DFT results

tetragonal Zn₄AuAgNi₆ (space group #139), at the lattice parameters of Pd₆AgAuZn₄ by r²SCAN → avg. NN distance r_NN 2.624 Å, avg. 1NN shell distance (Ni site) 2.804 Å
Cd7Se3Te4 (space group R3m) by PBEsol (remark: doubtful: the gap is so narrow that the bands may be crossed or inverted) → calculated direct gap E_g,dir 0.130 eV
AgZn2GaS4 (space group Fmm2) by MACE-MPA-0 (machine-learned potential) → mean atomic volume 21.2 A^3/atom
La3Mn2N3P2 (space group I4/mmm) by HSE06 → electronic DOS in a window of about ±0.2 eV centered on the Fermi energy 0.094 states/eV per atom, spin polarization around the Fermi energy 12.63 %, highest spin moment of any atom 2.263 Bohr magnetons
trigonal In₃Cu₄Ni₄Pd (space group #156) by r2SCAN+rVV10 → formation enthalpy -0.03 eV/atom
tetragonal Ag₆Ni (space group #139) by EAM (force field) → mean atomic volume 16.4 A^3/atom
orthorhombic ordered Sn₀.₅Ge₂.₅Pb (space group #25), -1.5% [001] uniaxial strain by MACE-MPA-0 (machine-learned potential) → mean atomic volume 28.9 A^3/atom
monoclinic Zn₆Au₂Mg (space group #12) by HSE06 → calculated E_g 0.00 eV
chalcopyrite-type CuPN₂, (100) biaxial strain, ε_∥ = +1.6%, ε_⊥ = 0 by DD-PBE0 → calculated direct gap E_g,dir 3.574 eV
monoclinic Al₂AuS₃I (space group #8) by PBEsol → formation enthalpy -0.75 eV/atom
monoclinic H₂TeNF₅ (space group #4) by rev-vdW-DF2 → formation enthalpy -1.41 eV/atom
trigonal Al₅GaP₆ (space group #157) by AM05 → calculated direct gap E_g,dir 2.163 eV
tetragonal ordered PbS₀.₂Se₀.₈ (space group #87) by HSE06 → calculated E_g 0.69 eV
trigonal RuCr₂ (space group #164) by r²SCAN (remark: doubtful) → crystal density 8.588 g/cm³, avg. NN distance r_NN 2.558 Å, lattice parameter a 4.218 Å, c 5.146 Å, avg. 1NN shell distance (Cr site) 2.680 Å
rhombohedral Ir₂Sc₄Li (space group #166) by HSE06 → formation enthalpy -0.78 eV/atom
tetragonal HfTe (space group #129), +1.2% isotropic strain within the (001) plane by LDA → electronic DOS in a window of about ±0.2 eV centered on the Fermi energy 0.494 states/eV per atom, ⟨v_F⟩ 3.234 10⁵ m/s, total energy per atom referenced to zero strain 4.280 meV per atom, average in-plane normal stress (+ tensile, − compressive) 2.454 GPa
Al2RuCu2 (space group I4/mmm) by PBEsol → mean atomic volume 12.7 A^3/atom
HfSnS4 (space group C2/m) by BEEF-vdW → formation enthalpy -0.99 eV/atom
Sn3TaTeSe7 (space group Pm) by optB88-vdW → calculated E_g 0.00 eV
wurtzite InSb by HSE12s → calculated E_g 0.40 eV [expt.: InSb (sphalerite, F-43m): band gap = 0.18 eV (at Γ)]
rhombohedral Al₃GaY₃P₇ (space group #160), at the lattice parameters of In₃GaAl₃P₇ by PBEsol → average electron effective mass 1.07 m₀
Pb2GeCl6 (space group R-3m) by rVV10 (remark: without LO-TO splitting) → highest Γ-point phonon frequency 207 cm^-1
trigonal V₂W₂Se₃Te₅ (space group #156) by rev-vdW-DF2 → formation enthalpy -0.33 eV/atom
Ge (space group P43212), +1.5% biaxial strain in the (100) plane by LDA → mean atomic volume 20.7 A^3/atom [expt.: unstrained Ge (P43212): volume = 20.45 Å³/atom (diffraction)]